Within WC, In<sub>3</sub>TiCu<sub>2</sub>O<sub>6</sub> (space group #12) (remark: doubtful: it includes the strain energy of another functional's geometry) is found to have a formation energy of -1.29 eV/atom.
Within PBEsol, Eu<sub>4</sub>MgZn<sub>3</sub>Ge<sub>4</sub> (space group #44) is found to have a formation energy of -0.60 eV/atom.
Within HSE06, Ba2Cu2HfS5 (space group C2/m) is found to have a formation energy of -1.62 eV/atom.
Within MACE-MPA-0 (machine-learned potential), Gd<sub>3</sub>Sn<sub>7</sub> (space group #65) is found to have a formation energy of -0.56 eV/atom.
Mn<sub>5</sub>Ge (space group #155) was studied in r²SCAN (remark: not the ground state; doubtful), where its formation energy equals 0.01 eV/atom.
Y<sub>3</sub>GaSe<sub>2</sub> (space group #71) was studied in OFR2 (remark: doubtful: it includes the strain energy of another functional's geometry), where its formation energy equals -1.57 eV/atom.
TiTaRe<sub>4</sub> (space group #216) was studied in PBEsol, where its formation energy equals -0.10 eV/atom.
Within SevenNet-l3i5+D3(BJ) (machine-learned potential), ZrTe<sub>2</sub>O<sub>6</sub> (space group #164) is found to have a formation energy of -1.76 eV/atom.
TiMo<sub>2</sub>Si<sub>3</sub>C<sub>6</sub> (space group #156) was studied in PBEsol, where its formation energy equals 0.14 eV/atom.
CoAu<sub>2</sub>Ni<sub>3</sub>Si<sub>6</sub> (space group #99) was studied in MACE-MPA-0 (machine-learned potential) (remark: doubtful: it relaxed to a cell whose proportions differ from the given one's by over 8%), where its formation energy equals -0.19 eV/atom.
Within PBEsol, Ge<sub>3</sub>Hg<sub>3</sub>Se<sub>5</sub>Te (space group #12) is found to have a formation energy of -0.13 eV/atom.
Na4HF3 (space group Pm-3m) was studied in PBEsol, where its formation energy equals -2.09 eV/atom.
KSeO<sub>2</sub>F (space group #11) was studied in r²SCAN, where its formation energy equals -1.68 eV/atom.
YMnIn (space group #12) was studied in vdW-DF-cx (remark: doubtful: it includes the strain energy of another functional's geometry), where its formation energy equals -0.15 eV/atom.
Ti<sub>4</sub>CrN<sub>4</sub> (space group #87) was studied in rVV10 (remark: doubtful: it includes the strain energy of another functional's geometry), where its formation energy equals -1.46 eV/atom.
Within r²SCAN, In4SbSe3 (space group I4/mmm) is found to have a formation energy of -0.47 eV/atom.
Sr<sub>3</sub>CoZnO<sub>6</sub> (space group #167) (spins ferromagnetic) was studied in r²SCAN, where its formation energy equals -2.35 eV/atom.
BeCdSnO<sub>4</sub> (space group #82) was studied in r2SCAN+D3(BJ), where its formation energy equals -1.90 eV/atom.
SrCuZnGe<sub>2</sub> (space group #119) was studied in HSE06, where its formation energy equals -0.41 eV/atom.
Within RPA@PBEsol, TiNi<sub>3</sub> (space group #139) (remark: doubtful: it includes the strain energy of another functional's geometry) is found to have a formation energy of -0.37 eV/atom. When TiNi3 (P63/mmc) is measured, the formation enthalpy is -169 kJ/mol (by direct synthesis calorimetry).
Cs<sub>2</sub>PbBr<sub>4</sub> (space group #12) was studied in PET-MAD-S 1.6 (machine-learned potential), where its formation energy equals -1.76 eV/atom.
Within PBEsol, LiLuS<sub>2</sub> (space group #166) is found to have a formation energy of -1.89 eV/atom.
Within HSE06, PbAs<sub>2</sub>S<sub>4</sub> (space group #166) (remark: doubtful: it includes the strain energy of another functional's geometry) is found to have a formation energy of -0.08 eV/atom.
Within mBEEF, LiCuHgSiS<sub>4</sub> (space group #82) is found to have a formation energy of -0.71 eV/atom.
Within r²SCAN, ZrCoNiCu (space group #47) is found to have a formation energy of -0.18 eV/atom.
Sr<sub>3</sub>Pb<sub>5</sub>O<sub>8</sub> (space group #8) was studied in PBEsol, where its formation energy equals -1.75 eV/atom.
Within BEEF-vdW, In<sub>5</sub>AlAs<sub>6</sub> (space group #6) is found to have a formation energy of -0.25 eV/atom.
Ge<sub>13</sub>Sn<sub>3</sub> (space group #160) was studied in PBEsol, where its formation energy equals 0.04 eV/atom.
Within BLYP, HfS<sub>2</sub> (space group #29) (remark: doubtful: it includes the strain energy of another functional's geometry) is found to have a formation energy of -1.48 eV/atom.
Within PET-OMAD-S (machine-learned potential), Na<sub>2</sub>AgBiS<sub>4</sub> (space group #112) (P-4 order with 67% unlike pairs) is found to have a formation energy of -0.40 eV/atom.
Within r²SCAN, rhombohedral LaAlO3 (space group R-3c) is found to have a formation energy of -3.69 eV/atom. As measured, LaAlO3 (R-3c) has a formation enthalpy of -3588 kJ/mol for La2Al2O6 (298 K).
Within HSE06, Sr3Au2Zn2As4 (space group P-3m1) (remark: doubtful: it includes the strain energy of another functional's geometry) is found to have a formation energy of -0.90 eV/atom.